With DD-RSH-CAM with spin-orbit coupling, we obtain for Cd6PbO8 (Fm-3m, No. 225) a calculated Eg of 2.12 eV.

With HSEsol, we obtain for CrBi8Ca8K7Cl48 (P1, No. 1) a calculated Eg of 1.83 eV.

Calculations on InIrSm (P-62m, No. 189) with DFT (r2SCAN) (remark: 4f levels left out) yield a calculated Eg of 0.00 eV.

Calculations on Hf4CaSr3O12 (Pm, No. 6) with hybrid DFT (HSE06) yield a calculated Eg of 5.92 eV.

With DD-RSH-CAM with spin-orbit coupling, we obtain for barium dititanate (C2, No. 5) a calculated Eg of 4.79 eV. As measured, it has an optical gap of 3.4 eV (roughly, at an unstated temperature, from the optical absorption edge, on a single crystal).

Calculations on TaCu2RbSe4 (Ama2, No. 40) with hybrid DFT (HSE06) yield a calculated Eg of 2.60 eV.

Calculations on PtFeZr4 (I422, No. 97) with DFT (r2SCAN) yield a calculated Eg of 0.00 eV.

With hybrid DFT (HSE06), we obtain for 2H-AgCoO2 (P63/mmc) a calculated Eg of 2.76 eV.

Calculations on Ga2SiSe (I-42d, No. 122) with hybrid DFT (HSE06) yield a calculated Eg of 1.74 eV.

With evGW0, we obtain for Al2Te2Se (Imm2, No. 44) a calculated Eg of 3.36 eV.

Calculations on ZnCaTeSe (R3m, No. 160) with hybrid DFT (HSE06) yield a calculated Eg of 2.39 eV.

Calculations on La3B2N3 (P2/m) with hybrid DFT (HSE06) yield a calculated Eg of 0.00 eV.